First-principles data

When Ca2AuAs in Fm-3m is calculated with DFT-r2SCAN, the volume is 23.6 Å³/atom.
When ZnBaSe$_2$ in P3m1, no. 156 (1.5 GPa) is calculated with AM05, the volume is 31.8 Å³/atom.
When HfAuGe in P-62m (at 2 GPa) is calculated with DFT-PBEsol, the volume is 17.5 Å³/atom.
We ran PET-OMat-S (machine-learned potential) on In4AlP3Sb2 in R3m and found that its volume is 29.0 Å³/atom.
We ran DFT-PBEsol on TaNaN$_2$ in R$\bar{3}$m, no. 166 and found that its volume is 11.8 Å³/atom.
We ran PBE+D3(BJ) on ordered GaSe$_{0.5}$S$_{0.5}$ in P$\bar{3}$m1, no. 164 and found that its volume is 23.0 Å³/atom.
We ran DFT-PBE on CsPbCl2Br in P4/mmm (-1% uniaxial strain along [100]) and found that its volume is 39.9 Å³/atom.
Experimentally, unstrained FeB (Pnma) has a volume of 8.23 Å³/atom (300 K, diffraction). When FeB in Pnma (+1% uniaxial strain along [001]) is calculated with DFT-PBEsol, the volume is 7.8 Å³/atom.
We ran PW91 on GeSi5N8 in F-43m and found that its volume is 8.7 Å³/atom.
When ordered W$_{0.2}$Mo$_{0.8}$ in I4/m, no. 87 ((100) in-plane biaxial strain of +1%) is calculated with PET-OMat-S (machine-learned potential), the volume is 16.1 Å³/atom.
We ran MACE-MPA-0 (machine-learned potential) on ordered TiSi$_{0.5}$Ge$_{1.5}$ in C222, no. 21 ((001) in-plane biaxial strain of -2%) and found that its volume is 15.1 Å³/atom.
We ran PET-OMat-S+D3(BJ) (machine-learned potential) on Nb$_2$TaK$_3$O$_9$ in Cmmm, no. 65 (+1% strain applied along the [010] axis) and found that its volume is 13.1 Å³/atom.
When MoZr$_4$C$_5$ in R$\bar{3}$m, no. 166 (+0.8% strain applied along the [0001] axis) is calculated with DFT-r2SCAN, the volume is 12.5 Å³/atom.
When CuGe$_3$Te$_4$ in Cmmm, no. 65 is calculated with DFT-PBE, the volume is 25.2 Å³/atom.
We ran DFT-PBE on FeTlCs$_2$F$_6$ in Fm$\bar{3}$m, no. 225 and found that its volume is 20.6 Å³/atom.
When GaIn$_2$Sb$_2$As in Imm2, no. 44 is calculated with DFT-PBEsol, the volume is 30.4 Å³/atom.